| formula | space group | functional | result | lab value |
|---|---|---|---|---|
| Bi₂O₂S | I4/mmm, no. 139 | HSE | computed least direct gap 2.36 eV | - |
| orthorhombic La₂CoO₄ | Cmce, no. 64 | r2SCAN+U | computed least direct gap 2.51 eV | - |
| H₂Br₃ | P1̄, no. 2 | HSE | computed least direct gap 3.50 eV | - |
| CdSc₂S₄ | Fd3̄m, no. 227 | r2SCAN+rVV10 | computed least direct gap 1.32 eV | optical gap = 2.3 eV (spinel, optical absorption) |
| Na2PdAs2 | P21/c | r²SCAN | computed least direct gap 0.84 eV | - |
| CaPb2TeO6 | P21/c | HSE | computed least direct gap 4.17 eV | - |
| Na₂CdSnS₄ | I4̄, no. 82 | r²SCAN | computed least direct gap 2.45 eV | - |
| AgSbBr₆ | R3̄, no. 148 | HSEsol | computed least direct gap 1.39 eV; computed band gap with spin-orbit coupling 1.24 eV; density 4.99 g/cm³; energy above competing phases 31 meV/atom | - |
| Tl₃SbSe₃ | R3m, no. 160 | HSE | computed least direct gap 0.74 eV; computed band gap with spin-orbit coupling 0.48 eV | - |
| KSi₂O₄Cl | C2/m, no. 12 | r2SCAN+rVV10 | computed least direct gap 3.99 eV | - |
| colquiriite LiCaAlF₆ | - | HSE | computed least direct gap 10.16 eV; density 2.96 g/cm³; energy above competing phases -21 meV/atom | band gap = 12.65 eV (single crystal, synchrotron VUV reflection and luminescence excitation spectra), density = 2.94 g/cm³ (colquiriite, measured specific gravity) |
| La₂InSe₄Cl | Pbam, no. 55 | HSE | computed least direct gap 1.72 eV | - |
| NaLi2As | P-3m1 | r2SCAN+rVV10 | computed least direct gap 1.48 eV | - |
| CsCaSb | P4/nmm | r2SCANh | computed least direct gap 2.70 eV; density 3.74 g/cm³; energy above competing phases -120 meV/atom | - |
| La₂NiH₆ | P3m1, no. 156 | HSE | computed least direct gap 1.72 eV | - |
| Fe₃O₂(SO₄)₂ | P1̄, no. 2 | r2SCAN+U | computed least direct gap 0.93 eV | - |
| K₂Pb₂BiSb | P3m1, no. 156 | HSE | computed least direct gap 0.69 eV | - |
| Rb₂CaTiF₆ | Fm3̄m, no. 225 | HSE | computed least direct gap 2.14 eV | - |
| Li₂SrCaH₆ | P4/mmm, no. 123 | HSE | computed least direct gap 2.49 eV | - |
| AgCu₂VSe₄ | P4̄2m, no. 111 | HSE | computed least direct gap 1.94 eV | - |
| CuGaSi2As4 | I-42m | HSE | computed least direct gap 0.78 eV | - |
| KScW₂O₈ | C2/m, no. 12 | HSE | computed least direct gap 4.76 eV | - |
| Hg₂NiPdS₄ | C2/c, no. 15 | HSE | computed least direct gap 2.11 eV | - |
| NaO₃ | Imm2, no. 44 | HSE | computed least direct gap 3.48 eV; density 2.17 g/cm³ | - |
| Na2CuAs | Cmcm | r2SCANh | computed least direct gap 1.47 eV; density 3.69 g/cm³; energy above competing phases -33 meV/atom | - |
| Tl₄V₂O₇ | P3̄m1, no. 164 | HSE | computed least direct gap 3.17 eV | - |
| BaCd₂CoO₅ | I4/mcm, no. 140 | r²SCAN | computed least direct gap 0.64 eV | - |
| Fe₃AlO₆ | R3, no. 146 | r²SCAN | computed least direct gap 1.61 eV | - |
| MnFe₂Se₄ | I222, no. 23 | HSE | computed least direct gap 2.05 eV | - |
| Cu2ZnGeTe4 | I-42m | HSE | computed least direct gap 0.53 eV | - |
| Cu₂Se | P4₃2₁2, no. 96 | HSE | computed least direct gap 1.28 eV; density 6.71 g/cm³; energy above competing phases -10 meV/atom | Cu2Se (berzelianite, Fm-3m): density = 6.835 g/cm³ (X-ray); Cu2Se (fluorite, Fm-3m): band gap = 1.2 eV (300 K, direct, uncertain) |
| HfO2 | P-3m1 | GGA-PBE | computed least direct gap 5.00 eV | HfO2 (monoclinic, P21/c): smallest direct gap = 5.61 eV (powder, 300 K, diffuse reflectance) |